{"compound": "Sn2OF2", "space_group": "P42/nmc", "method": "r2SCAN", "volume [Å³/atom]": 17.3, "expt.": "Sn2OF2 (C2/m): volume = 18.87 Å³/atom (diffraction)"}
{"compound": "CaAuSb", "space_group": "R3m", "method": "r2SCAN+rVV10", "reflectance (450 nm) [%]": 43, "reflectance (550 nm) [%]": 45, "reflectance (633 nm) [%]": 44, "reflectance (650 nm) [%]": 44}